First-principles data

Calculations on V2Fe (space group P-3m1, no. 164) with DFT-PBEsol yield a density of 7.444 g/cm³, a mean distance to the nearest neighbour of 2.457 Å, a lattice constant a of 3.993 Å, a lattice constant c of 2.548 Å and a mean distance from the Fe site to its 14 nearest neighbours of 2.644 Å.
Calculations on NaCrTe2 (space group R-3m, no. 166) with DFT-r2SCAN yield a net magnetic moment of 0.75 μB per atom. Measurements on NaCrTe2 (P-3m1) find a saturation moment per atom of 0.65 μB (single crystal, in a saturating field, 2 K, SQUID magnetometry).
With SevenNet-0 (machine-learned potential), we obtain for FeCo2Pt5 (space group Cmmm) a volume of 14.1 Å³ per atom.
With SOGGA, we obtain for Ca2Rh3Zn (space group R-3m, no. 166) (-1% uniaxial strain along [0001]) a computed band gap of 0.00 eV.
With DFT-r2SCAN, we obtain for MgIr2O6 (space group P4_2/mnm, no. 136) a formation energy of -1.35 eV per atom.
Calculations on PtTaF6 (space group C2/m, no. 12) (-3.6% biaxial strain in the (100) plane) with DFT (LDA) yield a volume of 13.4 Å³ per atom.
With TPSS, we obtain for Ta4Nb3 (space group P6/mmm, no. 191) a density of states within about 0.2 eV of the Fermi level of 0.982 states/eV per atom.
With MACE-MPA-0 (machine-learned potential), we obtain for TiNi2Si6 (space group Immm, no. 71) (-2% biaxial strain in the (010) plane) a volume of 13.9 Å³ per atom.
With DFT-PBEsol, we obtain for B6PBi3Sb2 (space group P3m1, no. 156) (remark: without LO-TO splitting) a highest zone-center phonon frequency of 732 cm⁻¹.
With DFT-HSE06, we obtain for MgZn4Se4Te (space group R3m) a computed band gap of 1.36 eV.
With vdW-DF-cx, we obtain for Pd5In (space group Cmmm, no. 65) a density of states within about 0.2 eV of the Fermi level of 0.900 states/eV per atom.
Calculations on InAl3Sb2As2 (space group R3m, no. 160) (-2.25% biaxial strain in the (0001) plane, other dimensions held) with r2SCANh yield a computed band gap of 0.67 eV.
With r2SCAN+D3(BJ), we obtain for C10H18Br2N4S2Sn (space group P-1) a volume of 11.1 Å³ per atom. Experimentally, it has a volume of 11.75 Å³/atom (293 K, diffraction).
With MACE-MPA-0 (machine-learned potential), we obtain for NbS2 (space group Pa-3) (remark: doubtful: it includes the strain energy of another functional's geometry) an energy relative to the P63/mmc structure of 398.2 meV/atom.
With r2SCAN+SOC, we obtain for BaNbS3 (space group Pm-3m, no. 221) (+1.5% biaxial strain in the (001) plane) a density of states within about 0.2 eV of the Fermi level of 0.288 states/eV per atom, an energy relative to the unstrained cell of 5.222 meV/atom and a mean in-plane stress, positive in tension of 2.440 GPa.
Calculations on dinickel phosphide (space group I4/mcm, no. 140) with PBEsol+SOC yield a computed band gap of 0.00 eV. In experiments on Ni2P (P-62m), the band gap is 0 eV (metallic, no gap).
With SevenNet-l3i5 (machine-learned potential), we obtain for CeLi2Au3 (space group P4/mmm, no. 123) a shear modulus (Hill average) of 17.04 GPa, a Young's modulus (Hill average) of 46.69 GPa, an elastic constant C11 of 59.49 GPa, an elastic constant C12 of 50.46 GPa, an elastic constant C13 of 64.59 GPa and an elastic constant C33 of 123.0 GPa.
Calculations on Hf3Ni4Ge4 (space group Immm, no. 71) with PET-OMat-S (machine-learned potential) yield a volume of 15.0 Å³ per atom.
With DFT-r2SCAN, we obtain for Co2AgSn4 (space group R-3m, no. 166) a volume of 19.5 Å³ per atom.
With r2SCAN+rVV10, we obtain for manganese ditelluride (space group Cmce, no. 64) (+0.8% biaxial strain in the (001) plane) a net magnetic moment of 1.06 μB per atom.
With DFT-PBEsol, we obtain for Y3Ru2Al (space group P4/mmm, no. 123) (on the lattice of Y3Ru2In) an elastic constant C33 of 95.97 GPa, an elastic constant C44 of 38.65 GPa, a Poisson's ratio (Hill average) of 0.289, a longitudinal speed of sound in a polycrystal of 4.525 km/s, a transverse speed of sound in a polycrystal of 2.467 km/s and an elastic Debye temperature of 295.9 K.
With DFT-r2SCAN, we obtain for K2CuAgHf2Te6 (space group Amm2) a formation energy of -0.89 eV per atom.
Calculations on SiGe2P4 (space group P21/m) with DFT-r2SCAN yield a mean distance from the P site to its 3 nearest neighbours of 2.306 Å.
Calculations on Au2InGaS4 (space group I-42m) with DFT-PBEsol yield a volume of 22.4 Å³ per atom.